Q: What does optB86b-vdW give for Sb substituting for Ti in TiSnS2Se2 (P3m1) (1 in 4) (remark: doubtful: it includes the strain energy of another functional's geometry)?
A: The substitution energy is 3.14 eV.

Q: What does PBEsol give for the v_O^{0} defect (next to 1 Si) in Sn3SiO8 (Immm, No. 71) (36-atom simulation cell)?
A: The maximum host-atom displacement Δr_max is 0.671 angstrom.

Task: estimate the PBE result for β-yttrium disilicate(110) (C2/m, No. 12) (d_slab = 16.1 Å) (remark: doubtful: it includes the strain energy of another functional's geometry).
Answer: surface energy σ 0.89 J/m²

Measurements on bulk InSe (rhombohedral, R3m) find a smallest direct gap of 1.35 eV.
Task: estimate the LDA result for a sheet of γ-InSe (R3m) (2 layers).
Answer: calculated Eg^dir 0.938 eV

Task: estimate the r²SCAN result for LuAuGe(11-20) (P6_3mc, No. 186) (d_slab = 4.3 Å) (remark: doubtful: it includes the strain energy of another functional's geometry).
Answer: surface energy σ 1.27 J/m²

Task: estimate the PBE result for Cs2RbSn3I9 (P-3m1).
Answer: hole effective mass (harmonic mean over directions) 0.046 m_0

Task: estimate the r2SCAN+D3(BJ) result for the Va_Cs^{0} defect in CsVBr3 (P6_3/mmc, No. 194) (30-atom simulation cell) (remark: not the ground state).
Answer: cell spin magnetic moment 17 Bohr magnetons and maximum local spin moment 2.441 Bohr magnetons

Task: estimate the PBE0@PBE result for Mg2STe (Cm, No. 8) (at a (11-20) biaxial strain of +2.4%, indices referred to the ordered structure's axes).
Answer: calculated widest DOS gap near the Fermi level EF 2.725 eV and calculated HOMO-LUMO gap 2.725 eV

Q: What does r²SCAN give for Ta2WSi6 (C222, No. 21)?
A: The a is 4.711 angstrom, the b-axis lattice constant is 8.245 angstrom and the unit-cell parameter c is 6.519 angstrom.

Task: estimate the PBE result for Ta3Co3Ge2Si (P-62m, No. 189) (remark: doubtful: the average over energy may be far from the value at the Fermi level itself, and can even change the other way).
Answer: N(E) within ~0.4 eV of EF 0.739 states/eV per atom

Q: What does PBEsol give for InGa2AlSb4 (Pmm2, No. 25) (subjected to -2.25% equibiaxial strain parallel to (100), a {100} plane of the underlying tetragonal lattice)?
A: The a is 4.309 angstrom, the b-axis lattice constant is 4.475 angstrom and the unit-cell parameter c is 12.16 angstrom.

Q: What does PBE give for the Bi_Te defect (next to 2 Cd and 2 Hg) in CdHgSTe (P2, No. 3) (on 1 of 6 sublattice sites)?
A: The calculated widest DOS gap near the Fermi level EF is 0.233 eV and the calculated HOMO-LUMO gap is 0.000 eV.

Q: What does r²SCAN give for Pd substituting for Ti in TiO2-II (Pbcn) (1 in 8)?
A: The substitution energy is 8.93 eV.

Q: What does LDA give for the Pb_Ga defect in wurtzite gallium arsenide (on 1 of 24 sublattice sites) (remark: doubtful)?
A: The substitution energy is 1.71 eV.

Q: What does PBEsol give for Al3GaN2P2 (P3m1, No. 156)?
A: The isotropic shear modulus μ (Hill approximation) is 52.30 GPa, the Young's modulus (Voigt–Reuss–Hill average) is 136.0 GPa, the elastic constant C11 is 173.0 GPa, the elastic constant C12 is 81.66 GPa, the elastic constant C13 is 67.17 GPa and the elastic constant C33 is 251.0 GPa.

Q: What does vdW-DF2 give for a freestanding sheet of PdTa2S3Se3 (Cm, No. 8) (1-layer)?
A: The N(E) within ~0.2 eV of EF is 0.113 states/eV per atom.

In experiments on undoped Sr2MgWO6 (I4/m), the optical gap is 3.6 eV (at room temperature, from the onset of optical absorption).
Task: estimate the r²SCAN result for the W_Mg^{0} defect in strontium magnesium tungstate (I4/m, No. 87) (40-atom simulation cell).
Answer: calculated widest DOS gap near the Fermi level EF 2.361 eV and calculated HOMO-LUMO gap 0.000 eV

Q: What does PET-OMat-S (machine-learned potential) give for HfZr (P-6m2)?
A: The E_f is 0.00 eV atom⁻¹.

Task: estimate the MACE-MPA-0 (machine-learned potential) result for the W_Zr defect in CsCl-type ZrRu (on 1 of 16 sublattice sites).
Answer: substitution energy 2.22 eV

Task: estimate the HSE06@PBE result for SnGeTe2(010) (Cm, No. 8) (d_slab = 8.5 Å).
Answer: calculated Eg^dir 0.878 eV

Task: estimate the r²SCAN result for Be3Ni(100) (I4/mmm, No. 139) (d_slab = 6.3 Å).
Answer: workfunction 4.70 eV

Task: estimate the revPBE result for Y2Re4SiGeC2 (Amm2).
Answer: E_f -0.38 eV atom⁻¹

Q: What does PBEsol give for CuPt-ordered InGaSb2 (R3m, No. 160)?
A: The a is 4.467 angstrom, the unit-cell parameter c is 21.94 angstrom, the density is 5.624 g/cc, the avg. NN distance rNN is 2.694 angstrom and the shortest interatomic distance d_min is 2.647 angstrom.

Q: What does PBE+D3(BJ) give for N substituting for S (site 2 of 3) in TaPtS3Se (P3m1) (1 in 12)?
A: The substitution energy is 3.10 eV.